DFT results

When the orthorhombic AlSr2Zn2(001) surface (Immm) is calculated with DFT-r2SCAN, the surface formation energy is 0.57 J m⁻². We ran DFT-r2SCAN on orthorhombic Ag2SSe2Sn (Cmc21) and found that its modulus of elasticity in shear is 12 GPa and its Young's modulus of elasticity is 33 GPa. We ran DFT-r2SCAN on the rhombohedral NTi6(2-1-13) surface (R-3) and found that its surface formation energy is 2.14 J m⁻². We ran DFT-r2SCAN on a dilute Sb impurity in CrB-type SiZr and found that its ΔH_sol(Sb) is 0.50 eV, its ΔH_sol(Sb) at saturation is 1.41 eV, its volume change per Sb solute atom is 10.3 Å3 and its ΔH_sol(saturation) − ΔH_sol(elemental reference) is 0.91 eV. We ran r2SCAN+rVV10 on rhombohedral Ge6InSe8 (R-3) and found that its density ρ is 5.19 g cm⁻³, its E_compound − E_competing phases is 117 meV atom⁻¹, its cohesive energy per atom is 3.46 eV per atom and its total DOS at the Fermi energy is 0.38 per eV per atom. We ran DFT-r2SCAN on the monoclinic Co8Ni3(31-2) surface (C2/m) and found that its surface formation energy is 2.28 J m⁻². We ran r2SCANh on trigonal C3Hf8N16Sn (P-3m1) and found that its net spin moment is 0.00 μB/atom. We ran DFT-r2SCAN on monoclinic La5O12Os2 (C2/m) and found that its volume is 15.2 A^3/atom. We ran the study of a defect (r2SCAN, against HSE06's band edges) on an Al interstitial in monoclinic fergusonite LuNbO4 and found that its formation energy of the defect with the Fermi level at mid-gap, under growth conditions that favour it is -0.38 eV and its midgap interstitial formation energy E_form relative to the elemental phase is -2.35 eV. When tetragonal CuGdSb2 (P4/nmm) is calculated with r2SCAN+rVV10, the density ρ is 8.47 g cm⁻³, the E_compound − E_competing phases is -8 meV atom⁻¹, the cohesive energy per atom is 4.22 eV per atom and the total DOS at the Fermi energy is 0.34 per eV per atom. When monoclinic CaSe6Te2Zr4 (C2/m) is calculated with DFT-r2SCAN, the modulus of elasticity in shear is 25 GPa and the Young's modulus of elasticity is 61 GPa. We ran DFT-r2SCAN on Ni3Sn (Pmmn) and found that its volume is 12.5 A^3/atom. Experimentally, Ni3Sn (Fm-3m) has a volume of 13.37 Å³/atom (diffraction). When an As interstitial in cubic CO2 (Pa-3) is calculated with r2SCAN+rVV10, against HSE06's band edges, the donor ionization energy is 5.56 eV, the acceptor ionization energy is 6.11 eV and the depth ΔE of the deepest defect level from the closer of Ec and Ev is 3.18 eV. When the L21 AlCo2Ta(110) surface is calculated with DFT-r2SCAN, the H adsorption energy (r2SCAN) is -0.99 eV, the S adsorption energy (r2SCAN) is -3.42 eV and the E_ads(H) − E_ads(S) (r2SCAN) is 2.42 eV. When the (001) surface of Ba3Zn3Ga2 (Cmcm) is calculated with DFT-r2SCAN, the surface formation energy is 0.50 J m⁻². When rhombohedral CrP2Se6 (R3) is calculated with r2SCAN+rVV10, the computed VBM–CBM gap is 0.00 eV. When the rhombohedral Co2Fe3(01-15) surface (R-3m) is calculated with RPBE, the Ead of O using RPBE is -0.392 eV. We ran DFT-HSE06 on orthorhombic Ga2Mg2O5 (Pbcm) and found that its computed VBM–CBM gap is 4.30 eV. When the monoclinic Sb3Se2Te2(40-1) surface (C2/m) is calculated with r2SCAN+rVV10, the surface formation energy is 0.26 J m⁻². When tetragonal Ca2O4Ti (P4122) is calculated with DFT-r2SCAN, the volume is 13.5 A^3/atom. We ran r2SCAN, against HSE06's band edges on a Ga interstitial in rhombohedral Bi3O6Sc (R-3) and found that its depth ΔE of the deepest defect level from the closer of Ec and Ev is 1.03 eV. When InTi3N2 (P63/mmc) is calculated with DFT-r2SCAN, the surface energy γ of the lowest-energy face in its most stable termination at the nitrogen-rich limit is 1.58 J m⁻² and the N-rich-limit work function ϕ of the energetically favoured termination of the easiest-to-form face is 3.55 eV. We ran DFT-HSE06 on Mn3Ge5Br16 (C2/m) (remark: the magnetic order is undecided) and found that its net spin moment is 0.21 μB/atom. We ran HSE06 with spin-orbit coupling on HfSe5 (Cmcm) and found that its Eg (HSE06+SOC) is 0.15 eV. When B on the C site in monoclinic C6H12O (Pc) is calculated with the study of a defect (r2SCAN+rVV10, against HSE06's band edges), the formation energy of the defect with the Fermi level at mid-gap, under growth conditions that favour it is 3.29 eV. We ran a search for hops corrected in HSE06 (with a learned potential, which alone relaxed some or all structures) on CaPdF6 (R-3) (remark: here with no correction for the supercell's size) and found that its F vacancy migration barrier for 3D diffusion (HSE06) is 0.692 eV. When trigonal Be35MoO36 (P3m1) is calculated with DFT-r2SCAN, the maximum local moment m_max is 1.87 Bohr magnetons and the saturation magnetic polarisation Js is 0.09 T. We ran DFT-r2SCAN on tetragonal CaGeMn (P4/nmm) and found that its maximum local moment m_max is 3.91 Bohr magnetons, its saturation magnetic polarisation Js is 0.00 T and its energy change from FM to the most stable non-FM ordering is -322 meV per magnetic atom. Measurements on it find an ordered moment of 3.34 μB (powder, for Mn, neutron diffraction). When orthorhombic Bi2STe2 (Pnma) is calculated with r2SCAN+rVV10, the volume is 31.2 A^3/atom. Experimentally, Bi2STe2 (R-3m) has a volume of 32.48 Å³/atom (diffraction). When the (010) surface of La4P3Se (Cmmm) is calculated with RPBE, the Ead of N using RPBE is 0.32 eV. We ran r2SCAN+rVV10 on LiSb2(PO4)3 (P21/c) and found that its net spin moment is 0.00 μB/atom. We ran DFT-HSE06 on orthorhombic BaBiSe3 (P212121) and found that its p-type Fermi surface complexity factor calculated with the HSE06 hybrid functional is 2.3, its mh* in the lightest direction (HSE06) is 0.72 m0, its largest eigenvalue of the HSE06 hole effective mass tensor is 1.47 m0, its min[E_VB1(k) − E_VB2(k)] for the top two valence bands near the VBM (HSE06) is 0.00 eV, its assured Nv*K* for holes (HSE06) is 2.3 and its assured DOS mass md* for holes from HSE06 is 1.53 m0.